CuSnOF7 (P1) by r²SCAN+rVV10 → V/N 12.3 Å^3/atom
LaCr₃As₃ (P6₃/mmc) by r²SCAN+rVV10 → V/N 21.1 Å^3/atom
Pt₂IrO₆ (Pmn2₁) by r2SCAN → V/N 10.7 Å^3/atom
Cr₇Ge (P4/nmm) by r2SCAN → V/N 13.1 Å^3/atom
K₃NiPt₅ (P3̄m1) by r2SCAN → V/N 19.0 Å^3/atom
Zr₂TiBe₃Si₃ (P6̄2m) by r2SCAN → V/N 14.0 Å^3/atom
ZrV₂O₅ (C2/c) by r²SCAN+U → V/N 11.4 Å^3/atom
marcasite LiO₂ by HSE06 → V/N 9.4 Å^3/atom; vs experiment: volume = 9.61 Å³/atom (diffraction)
Ta₂O₅(CO₂) (P2₁/c) by r²SCAN+rVV10 → V/N 12.5 Å^3/atom
MgCu₂Ag (P3) by r2SCAN → V/N 14.9 Å^3/atom
In₄WO₅ (P1̄) by r2SCAN → V/N 16.1 Å^3/atom
YSnVS₅ (P2₁/m) by r²SCAN+rVV10 → V/N 20.6 Å^3/atom
SnNbO₃ (P2₁/c) by r²SCAN+rVV10 → V/N 15.0 Å^3/atom
CuAg₂P (P1̄) by r²SCAN+rVV10 → V/N 15.8 Å^3/atom
SnGeS₃ (P2₁/c) by rev-vdW-DF2 → V/N 24.5 Å^3/atom; vs experiment: volume = 24.47 Å³/atom (diffraction)
BaYCuFeO₅ (P4/nmm) by r²SCAN+U → V/N 12.8 Å^3/atom
CuScCr₄S₈ (F4̄3m) by r2SCAN → V/N 18.4 Å^3/atom
MgCoGe (P4/nmm) by r2SCAN → V/N 15.2 Å^3/atom
Nb₂VO₅ (P1) by r²SCAN+U → V/N 11.6 Å^3/atom
Ti3Pt (Pm-3n) by r2SCAN → V/N 15.9 Å^3/atom; vs experiment: volume = 15.91 Å³/atom (diffraction)
Ca3Sn3O4 (P-3m1) by r2SCAN → V/N 18.2 Å^3/atom
GaTa₃N₆ (R3̄) by r2SCAN → V/N 11.3 Å^3/atom
MgAlGeN3 (R3m) by r2SCAN → V/N 11.4 Å^3/atom
BaSrCrRuO₆ (F4̄3m) by r2SCAN → V/N 12.2 Å^3/atom
SrW₅Si₃ (Pmm2) by r2SCAN → V/N 17.8 Å^3/atom
AgNbO₃ (C2/m) by r2SCAN → V/N 14.2 Å^3/atom; vs experiment: AgNbO3 (Pbcm): volume = 12.15 Å³/atom (292 K, diffraction)
Ni2MoO6 (P-3) by r²SCAN+U → V/N 13.0 Å^3/atom
Co₆Ni₄Pd₃Cu₁₁ (P4mm) by r2SCAN → V/N 11.6 Å^3/atom
BaCdAlF7 (Cmce) by r2SCAN → V/N 13.3 Å^3/atom
Ba₂SrGe₂ (P4/mbm) by r2SCAN → V/N 35.6 Å^3/atom
MgBeSe2 (P2/m) by r²SCAN+rVV10 → V/N 19.1 Å^3/atom
MnF₂ (P6̄m2) by r²SCAN+U → V/N 15.4 Å^3/atom; vs experiment: MnF2 (P42/mnm): volume = 13.11 Å³/atom (diffraction)